Calculated properties

Crystal & Space group & Case & experiment & Functional & Remark & Result \\
\hline
ZnTa2O6 & C2/m & on the lattice of CdTa2O6 & unstrained ZnTa2O6 (Pbcn): band gap 4.36 eV & HSE06 hybrid DFT & - & calculated direct gap E$_{g}$,dir 5.754 eV \\
TlTaF6 & R-3 & - & - & GGA-PBEsol & - & compression modulus 13 GPa \\
Fr$_{6}$Te$_{2}$SeS & P3 & - & - & GGA-PBEsol & without LO-TO splitting & top zone-centre optical mode 361 cm-1 \\
Pd3NiSi2 & P-4m2 & - & - & GGA-PBEsol & - & c$_{11}$ 261.9 GPa; c$_{12}$ 138.7 GPa; c$_{13}$ 137.0 GPa; c$_{33}$ 282.6 GPa; c$_{44}$ 53.39 GPa; direction-averaged ω$_{p}$ 6.219 eV \\
Cd$_{6}$HgS$_{6}$Se & R3m & - & - & GGA-PBEsol & - & harmonic mean of the directional hole effective masses 0.205 m0; isotropic shear modulus μ (Hill approximation) 17.03 GPa; Young's modulus (Voigt–Reuss–Hill average) 46.65 GPa; c$_{11}$ 88.37 GPa; c$_{12}$ 48.25 GPa \\
MgCd3Te4 & R3m & - & - & PET-OMAD-S+D3(BJ) (machine-learned potential) & - & volume 33 A^3/atom \\
Cd$_{3}$As$_{2}$O$_{8}$ & P$\bar{1}$ & - & - & GGA-PBEsol & - & compression modulus 58 GPa \\
rhombohedral alite (tricalcium silicate) & - & uniaxial [0001] strain of +1%, laterally clamped & unstrained Ca3SiO5 (hatrurite, R3m): refractive index 1.718 (at 589 nm, along c), size of the birefringence 0.006 (at 589 nm, approximate value, natural mineral) & r2SCAN meta-GGA & - & softest optical mode frequency at q = 0 (negative if unstable) 72.36 cm-1; mean electronic dielectric constant ε$_{∞}$ 3.030; long-wavelength index of refraction (isotropic average) 1.741; n$_{e}$ − n$_{o}$ 0.003 \\
TaPd$_{5}$ & Cmmm & - & - & DFT-LDA & - & density of states within about 0.2 eV of the Fermi energy 0.533 states/eV per atom \\
KAuBr$_{2}$ & P6$_{3}$/mmc & - & - & GGA-PBEsol & - & ΔE$_{f}$ -1.0 eV per atom \\
ilmenite NiTiO3 & R-3 & -1.5% uniaxial strain along [0001], other dimensions held & unstrained NiTiO3 (R-3): ordered moment 2.25 μB (powder, for Ni, neutron diffraction) & SCAN+rVV10 & not the ground state & maximum local spin moment 1.659 μB \\
MgHg$_{2}$Zn$_{5}$Te$_{8}$ & P3m1 & - & - & PET-OMAD-S+D3(BJ) (machine-learned potential) & without LO-TO splitting & top zone-centre optical mode 293 cm-1 \\
HgBiAs & R3m & - & - & PET-OMat-S (machine-learned potential) & doubtful: it relaxed to a cell whose proportions differ from the given one's by over 8% & compression modulus 18 GPa \\
FeCuN & P4/nmm & - & - & SevenNet-l3i5 (machine-learned potential) & - & softest optical mode frequency at q = 0 (negative if unstable) 59.17 cm-1 \\
Y$_{2}$CuGa & Fm$\bar{3}$m & - & - & MS0 & - & ΔE$_{f}$ -0.5 eV per atom \\
Cu$_{2}$GaSi & P4/mmm & at the lattice parameters of Ni$_{2}$GaSi & - & MS2 & doubtful & mean carrier speed at the Fermi energy 8.794 10⁵ m/s \\